Simulation summary

* Zn3S2Te [I-4m2], -3% biaxial strain in the (001) plane: HSEsol computed electronic band gap 1.68 eV
* bismuth niobium oxide BiNbO4 [I-4m2, tetragonal], at 20 GPa: PBE mean atomic volume 14.4 Å^3/atom; vs experimental value: BiNbO4 (P-1) at ambient pressure: volume 13.55 Å³/atom (diffraction)
* hexagonal BN, +2.4% uniaxial strain along [1-100]: rev-vdW-DF2 lattice parameter a 2.552 Å, c lattice constant 6.555 Å, calculated density 2.262 g/cm^3, mean nearest-neighbour distance 1.456 Å, minimum first-shell distance around B 1.456 Å, longest center-to-vertex distance in the B coordination polyhedron 1.477 Å; vs experimental value: unstrained BN (hexagonal, P63/mmc): a = 2.5, c = 6.66 Å (298 K), density 2.25 g/cm³ (theoretical)
* yttrium scandium indium nitride YSc2In3N6 [P3m1, trigonal], -1% biaxial strain in the (0001) plane: PBEsol m_e* 0.48 m0
* Cd7S5Se2 [R3m]: MACE-MPA-0 (machine-learned potential) (remark: without LO-TO splitting) highest-frequency Γ mode without LO–TO splitting 271 cm-1
* scandium tantalum oxide ScTaO4 [Pnc2, orthorhombic]: SevenNet-l3i5 (machine-learned potential) incompressibility 162 GPa
* titanium iron oxide TiFeO4 [C222, orthorhombic], -1.5% uniaxial strain along [110]: PET-OMat-S (machine-learned potential) strain-induced change in total energy 1.062 meV per atom, longitudinal stress in uniaxial tension (+) or compression (−) -1.912 GPa
* gallium aluminum oxide GaAlO3 [Cm, monoclinic], +1.5% biaxial strain in the (001) plane: PBEsol longest center-to-vertex distance in the O coordination polyhedron 2.069 Å, strain component in the direction normal to (001) -0.837 %
* copper oxide Cu2O [Pn-3m, cubic], +1% biaxial strain in the (111) plane: PBE+D3(BJ) computed electronic band gap 0.47 eV; vs experimental value: unstrained Cu2O (cuprite, Pn-3m): band gap 2.17 eV (single crystal, 1.2 K, optical absorption)
* Ba3BPO7 [P63mc, hexagonal], +1.5% uniaxial strain along [0001]: r2SCAN strain-induced change in total energy 1.036 meV per atom, longitudinal stress in uniaxial tension (+) or compression (−) 1.582 GPa
* cadmium tin oxide CdSnO2 [P4mm, tetragonal]: PBE0@PBE computed electronic band gap 2.10 eV
* ScSn3Ge4 [Pm-3m]: WC mean atomic volume 22.8 Å^3/atom
* orthorhombic GeTe: rev-vdW-DF2 calculated density 6.151 g/cm^3, mean nearest-neighbour distance 2.907 Å, lattice parameter a 11.99 Å, b-axis lattice constant 4.227 Å, c lattice constant 4.264 Å, d_min(Ge–any atom) 2.907 Å; vs experimental value: GeTe (R3m): density 6.14 g/cm³
* NiPS3 [C2/m, monoclinic], +4.5% shear strain between [100] and [010]: PBE+D3(BJ) orientationally averaged effective hole mass (harmonic average) 0.780 m0, highest spin magnetic moment among all atomic sites 1.077 μB, strain-induced change in total energy 6.145 meV per atom, shear stress σ_s 2.467 GPa; vs experimental value: unstrained NiPS3 (monoclinic layered honeycomb, C2/m): ordered moment 1.05 μB (for Ni, quoted from earlier experiment)
* ZrSnSe4 [P-3m1], +1.2% biaxial strain in the (0001) plane: PBE+D3(BJ) mean atomic volume 25.3 Å^3/atom
* Ga2NP [P-6m2, hexagonal]: rev-vdW-DF2 formation energy per atom 0.34 eV atom⁻¹